{"formula": "Ga₃Al₂P₃As₂", "sg": "R3m, rhombohedral", "xc": "GFN1-xTB (tight binding)", "elastic constant C44 [GPa]": 30.53, "Poisson's ratio (Hill average)": 0.275, "Vickers hardness (empirical estimate) [GPa]": 5.177, "longitudinal speed of sound in a polycrystal [km/s]": 5.425, "transverse speed of sound in a polycrystal [km/s]": 3.022, "elastic Debye temperature [K]": 355.5}
{"formula": "Ge₇Si₃", "sg": "R3m, rhombohedral", "xc": "Tersoff (force field)", "elastic constant C44 [GPa]": 51.14}
{"formula": "Hg₆SSe₂Te₃", "sg": "P3m1, trigonal", "xc": "GGA-PBEsol", "elastic constant C44 [GPa]": 12.08, "Poisson's ratio (Hill average)": 0.363, "longitudinal speed of sound in a polycrystal [km/s]": 2.865, "transverse speed of sound in a polycrystal [km/s]": 1.327, "elastic Debye temperature [K]": 141.4}
{"formula": "GaAl₂NAs₂", "sg": "P3m1, trigonal", "xc": "PET-OMAD-S (machine-learned potential)", "elastic constant C44 [GPa]": 34.85}
{"formula": "L12 AlPt₃", "case": "on the lattice of MnPt3", "xc": "GGA-PBEsol", "elastic constant C44 [GPa]": 131.1, "Poisson's ratio (Hill average)": 0.314, "longitudinal speed of sound in a polycrystal [km/s]": 4.774, "transverse speed of sound in a polycrystal [km/s]": 2.485, "elastic Debye temperature [K]": 339.4}
{"formula": "PbZnS₂", "sg": "R3̄m, rhombohedral", "xc": "PET-MAD-S 1.6 (machine-learned potential)", "elastic constant C44 [GPa]": 29.51, "Poisson's ratio (Hill average)": 0.363, "longitudinal speed of sound in a polycrystal [km/s]": 3.964, "transverse speed of sound in a polycrystal [km/s]": 1.838, "elastic Debye temperature [K]": 223.5}
{"formula": "Tl₂ClBr", "sg": "R3̄m, rhombohedral", "xc": "PET-OMat-S (machine-learned potential)", "elastic constant C44 [GPa]": 11.06, "Poisson's ratio (Hill average)": 0.328, "longitudinal speed of sound in a polycrystal [km/s]": 2.158, "transverse speed of sound in a polycrystal [km/s]": 1.093, "elastic Debye temperature [K]": 109.7}
{"formula": "Sr₂TiPbO₆", "sg": "P4/mmm, tetragonal", "xc": "MACE-MPA-0 (machine-learned potential)", "elastic constant C44 [GPa]": 62.41}
{"formula": "PbCdTe₂", "sg": "R3̄m, rhombohedral", "xc": "GGA-PBE", "elastic constant C44 [GPa]": 19.30, "Poisson's ratio (Hill average)": 0.320, "longitudinal speed of sound in a polycrystal [km/s]": 2.966, "transverse speed of sound in a polycrystal [km/s]": 1.526, "elastic Debye temperature [K]": 160.4}
{"formula": "CaAu₂Cd", "sg": "Fm3̄m, cubic", "xc": "optB88-vdW", "elastic constant C44 [GPa]": 26.65, "Poisson's ratio (Hill average)": 0.379, "longitudinal speed of sound in a polycrystal [km/s]": 2.950, "transverse speed of sound in a polycrystal [km/s]": 1.304, "elastic Debye temperature [K]": 157.7}
{"formula": "TiHfCN", "sg": "P4/mmm", "xc": "MACE-MPA-0 (machine-learned potential)", "elastic constant C44 [GPa]": 163.8, "Poisson's ratio (Hill average)": 0.216, "longitudinal speed of sound in a polycrystal [km/s]": 7.472, "transverse speed of sound in a polycrystal [km/s]": 4.494, "elastic Debye temperature [K]": 665.1, "experimental value": "TiHfCN (alloy, Fm-3m): Poisson's ratio 0.21 (sound velocity)"}
{"formula": "LiLaSb₂O₇", "sg": "I4̄m2, tetragonal", "xc": "PET-OMat-S (machine-learned potential)", "elastic constant C44 [GPa]": 34.24, "Poisson's ratio (Hill average)": 0.228, "longitudinal speed of sound in a polycrystal [km/s]": 4.986, "transverse speed of sound in a polycrystal [km/s]": 2.959, "elastic Debye temperature [K]": 403.3}
{"formula": "TaNb2W4Al", "sg": "P4/mmm", "xc": "PET-MAD-S 1.6 (machine-learned potential)", "elastic constant C44 [GPa]": 95.57, "Poisson's ratio (Hill average)": 0.318, "longitudinal speed of sound in a polycrystal [km/s]": 4.774, "transverse speed of sound in a polycrystal [km/s]": 2.468, "elastic Debye temperature [K]": 322.9}
{"formula": "ScInN₂", "sg": "P3̄m1, trigonal", "xc": "PET-MAD-S 1.6 (machine-learned potential)", "elastic constant C44 [GPa]": 110.3, "Poisson's ratio (Hill average)": 0.233, "longitudinal speed of sound in a polycrystal [km/s]": 7.461, "transverse speed of sound in a polycrystal [km/s]": 4.401, "elastic Debye temperature [K]": 635.8}
{"formula": "In3Ga4As7", "sg": "R3m", "xc": "PET-MAD-S 1.6 (machine-learned potential)", "elastic constant C44 [GPa]": 29.09}
{"formula": "Pd₄SiGe₃", "sg": "I4mm, tetragonal", "xc": "MACE-MPA-0 (machine-learned potential)", "elastic constant C44 [GPa]": 44.23, "Poisson's ratio (Hill average)": 0.364, "longitudinal speed of sound in a polycrystal [km/s]": 4.165, "transverse speed of sound in a polycrystal [km/s]": 1.925, "elastic Debye temperature [K]": 258.9}